Benchmark for GdCr6Ge6 (P6/mmm)

### Lattice constant c
| source | value | notes |
|---|---|---|
| PBE+U | 8.326 Å | calculated |
| lab | 8.29 Å | polycrystal, powder X-ray diffraction |

### Lattice constant a
| source | value | notes |
|---|---|---|
| PBE+U | 5.123 Å | calculated |
| lab | 5.18 Å | polycrystal, powder X-ray diffraction |